Sr2AlTaO6 (space group P4/mmm) was studied in GGA-PBEsol, where its calculated smallest valence-to-conduction band gap at the same k-point equals 1.639 eV. Within GGA-PBEsol, In2Mg (space group C2/m) (remark: without LO-TO splitting) is found to have a highest-frequency Γ mode without LO–TO splitting of 191 cm-1. Measurements on AlN (F-43m) find a highest zone-centre phonon of 646 cm⁻¹ (film, infrared spectroscopic ellipsometry). Within r²SCAN, AlN (space group Fm-3m) (-2% equibiaxial strain in (110)) (remark: without LO-TO splitting) is found to have a highest-frequency Γ mode without LO–TO splitting of 559 cm-1. Within MACE-MPA-0 (machine-learned potential), BaMgZnGa2 (space group I-4m2) is found to have a lowest zone-centre optic mode frequency (negative when imaginary) of 68.99 cm-1. Experiment gives In0.5Ga0.5N (alloy, wurtzite, P63mc) a band gap of 1.75 eV (film, 295 K, optical absorption). Within OFR2, InGaN2 (space group P2/m) (remark: doubtful: the gap is so narrow that the bands may be crossed or inverted) is found to have a calculated smallest valence-to-conduction band gap at the same k-point of 0.525 eV. YLu3O8 (space group Cm) was studied in r²SCAN, where its atomic volume equals 12.3 Å³ per atom. Within HSE, wurtzite-derived Mg2SbN3 (ε_[001] = -0.8%, uniaxial) is found to have a calculated band gap of 2.69 eV. Al8NP7 (space group P-4m2) was studied in r²SCAN, where its ΔH_f equals -0.77 eV per atom. Within TM, K2PtTe2 (space group Cmc21) is found to have an effective mass of electrons of 0.50 m_0. In2GaAlSb4 (space group P-4m2) was studied in r²SCAN, where its v_t (polycrystal) equals 2.271 km/s and its θ_D from elastic constants equals 236.7 K. PtSi4C4Sn (space group P3m1) (+1.5% equibiaxial strain in (11-20)) was studied in GGA-PBEsol (remark: without LO-TO splitting), where its highest-frequency Γ mode without LO–TO splitting equals 862 cm-1. Within GGA-PBEsol, Ti4Pt4Ge3Si (space group Amm2) (remark: doubtful) is found to have a static dielectric constant of 23.8. Ba2SnPbO6 (space group C2/m) (ε_[100] = +2%, uniaxial) was studied in r²SCAN, where its strain energy E_s equals 3.544 meV atom⁻¹ and its uniaxial tensile stress (negative in compression) equals 3.767 GPa. BaLaZn2Si2 (space group P-3m1) (+2% biaxial strain in (0001), no Poisson relaxation) was studied in HSE, where its calculated band gap equals 0.00 eV. Within r²SCAN, LiAg4Br5 (space group I4/m) (remark: doubtful) is found to have a hole conductivity effective mass (directional harmonic mean) of 0.830 m_0. BaSm2O3 (space group P-3m1) was studied in r²SCAN, where its net magnetization equals 1.91 μB/atom. Within MS2, Ge3SeS5 (space group R3) (remark: doubtful: it includes the strain energy of another functional's geometry) is found to have a ΔH_f of -0.28 eV per atom. Sc2TiZn (space group P4/mmm) was studied in GGA-PBEsol (remark: without LO-TO splitting), where its highest-frequency Γ mode without LO–TO splitting equals 229 cm-1. Within r²SCAN+rVV10, ScNbRu4 (space group F-43m) is found to have an electronic density of states near the Fermi level (within about 0.2 eV) of 1.068 states/eV per atom. VPd3Au2 (space group Cmmm) (same cell size and shape as TiPd3Au2) was studied in GGA-PBEsol, where its electronic density of states near the Fermi level (within about 0.2 eV) equals 0.921 states/eV per atom, its spin polarization around the Fermi energy equals 44.32 % and its largest local spin magnetic moment μ_spin equals 1.330 Bohr magnetons. When ScCo2Sn (Fm-3m) at ambient pressure is measured, the saturation moment per atom is 0.255 μB (at 4.2 or 5 K). ScCo2Sn (space group Fm-3m) (under 20 GPa) was studied in vdW-DF-C09, where its net magnetization equals 0.20 μB/atom. NbPt3 (space group Pm-3m) (same cell size and shape as NbIr3) was studied in DFT-LDA, where its electronic density of states near the Fermi level (within about 0.2 eV) equals 1.224 states/eV per atom and its mean Fermi velocity ⟨v_F⟩ equals 2.808 10⁵ m/s. Within SevenNet-l3i5 (machine-learned potential), KCaAs (space group P4/nmm) is found to have a ΔH_f of -0.85 eV per atom. Within HSE, NaCdPO4 (space group I-4) (+3% equibiaxial strain in (100)) is found to have a calculated smallest valence-to-conduction band gap at the same k-point of 5.272 eV.